Simulation summary

TaNb₂VO₁₀ (tantalum niobium vanadium oxide) (space group Pm, No. 6), [010] axis strained uniaxially by +1.2% by PET-OMat-S+D3(BJ) (machine-learned potential) => cell volume per atom 13.9 Å³ per atom
TiCoSi (titanium cobalt silicide) (space group Pnma, No. 62) by DFT-LDA => cell volume per atom 12.4 Å³ per atom
rock-salt ZrN by GGA-PBE => cell volume per atom 12.0 Å³ per atom [observed: volume = 11.99 Å³/atom (diffraction)]
Mn₈CN (space group Fm3̄m, No. 225) by MACE-MPA-0 (machine-learned potential) => cell volume per atom 10.6 Å³ per atom
ScAlO₃ (scandium aluminum oxide) (space group R3̄c, No. 167) by SevenNet-l3i5 (machine-learned potential) => cell volume per atom 9.7 Å³ per atom [observed: ScAlO3 (Pnma): volume = 9.30 Å³/atom (diffraction)]
cubic perovskite KMgF₃ (space group Pm3̄m, No. 221) by PBEsol+D3(BJ) => cell volume per atom 12.3 Å³ per atom [observed: volume = 12.70 Å³/atom (diffraction)]
CdHgSeTe (space group R3m, No. 160) by rSCAN => cell volume per atom 32.3 Å³ per atom
delta-Al₃Ni₂, [0001] axis strained uniaxially by +0.8% by SevenNet-l3i5 (machine-learned potential) => cell volume per atom 13.9 Å³ per atom
ScSn₃Ge₄ (scandium tin germanide) (space group Pm3̄m, No. 221) by MACE-MPA-0 (machine-learned potential) => cell volume per atom 23.7 Å³ per atom
HfRh3 (space group Pm-3m), at 4 GPa by GGA-PBE => cell volume per atom 15.1 Å³ per atom [observed: HfRh3 (Pm-3m) at ambient pressure: volume = 14.96 Å³/atom (diffraction)]
alpha-quartz SiO₂, [0001] axis strained uniaxially by +1% by GGA-PBE => cell volume per atom 12.6 Å³ per atom [observed: unstrained SiO2 (P3121): volume = 12.56 Å³/atom (diffraction)]
Cd2SbCl (space group R3m) by PBE+D3(BJ) => cell volume per atom 32.8 Å³ per atom
ZnTe (zinc telluride) (space group F4̄3m, No. 216), [110] axis strained uniaxially by +1.5% by MACE-MPA-0 (machine-learned potential) => cell volume per atom 30.0 Å³ per atom [observed: unstrained ZnTe (F-43m): volume = 28.22 Å³/atom (diffraction)]
Fe₂CoCu intermetallic (space group Pmmm, No. 47) by MACE-MPA-0 (machine-learned potential) => cell volume per atom 11.7 Å³ per atom
Ge₃Si₃N₈ (space group P3, No. 143) by PET-OMAD-S (machine-learned potential) => cell volume per atom 11.4 Å³ per atom
InP (indium phosphide) (space group R3̄m, No. 166) by rVV10 => cell volume per atom 26.9 Å³ per atom [observed: InP (F-43m): volume = 25.41 Å³/atom (diffraction)]
Ga₂CS (space group R3m, No. 160) by DFT-LDA (remark: doubtful) => cell volume per atom 15.8 Å³ per atom
Hf₂ZrTi₂N₅ (hafnium zirconium titanium nitride) (space group Cm, No. 8) by GGA-PBE => cell volume per atom 11.0 Å³ per atom
Zr₄SiO₁₀ (space group R3̄m, No. 166) by SevenNet-l3i5 (machine-learned potential) => cell volume per atom 10.7 Å³ per atom
PdN₆H₁₂O₄ (space group C2/m, No. 12), +1.2% isotropic strain within the (001) plane by r²SCAN+rVV10 => cell volume per atom 8.7 Å³ per atom
SiC (space group P3m1, No. 156) by PET-OMat-S (machine-learned potential) => cell volume per atom 10.5 Å³ per atom [observed: SiC (R3m): volume = 10.33 Å³/atom (diffraction)]
TaNb₆P₇ (tantalum niobium phosphide) (space group P6̄m2, No. 187) by GGA-PBE => cell volume per atom 16.0 Å³ per atom
In₂Ga₂P₃As (space group R3m, No. 160), [0001] axis strained uniaxially by -1.5% by r²SCAN => cell volume per atom 23.4 Å³ per atom
CuPt-type Ga₂AsSb by RPBE => cell volume per atom 27.7 Å³ per atom
ZnSnPAs (space group I212121), -3% biaxial strain in the (001) plane by MACE-MPA-0 (machine-learned potential) => cell volume per atom 24.1 Å³ per atom
LuIn₃ intermetallic (space group Pm3̄m, No. 221) by r²SCAN+D3(BJ) => cell volume per atom 23.4 Å³ per atom [observed: volume = 23.59 Å³/atom (diffraction)]
CuPF4 (space group Cmmm), at 12 GPa by SevenNet-0 (machine-learned potential) (remark: doubtful: it relaxed to a cell whose proportions differ from the given one's by over 8%) => cell volume per atom 11.3 Å³ per atom
NaYZr₂O₆ (sodium yttrium zirconium oxide) (space group Amm2, No. 38) by GGA-PBE => cell volume per atom 14.3 Å³ per atom
Mn₂AlB₂ MAB phase, [100] axis strained uniaxially by +0.5% by GGA-PBE => cell volume per atom 9.1 Å³ per atom [observed: unstrained Mn2AlB2 (Cmmm): volume = 9.35 Å³/atom (diffraction)]
PdCo2RuGe2 (space group P-6m2), at 5 GPa by PET-OMat-S (machine-learned potential) => cell volume per atom 13.0 Å³ per atom
Au₃Sn₂Cu₂Al₂ intermetallic (space group P3m1, No. 156) by GGA-PBEsol => cell volume per atom 18.2 Å³ per atom
rock-salt YSb (space group Fm-3m) by MACE-MPA-0 (machine-learned potential) => cell volume per atom 30.1 Å³ per atom [observed: volume = 29.28 Å³/atom (diffraction)]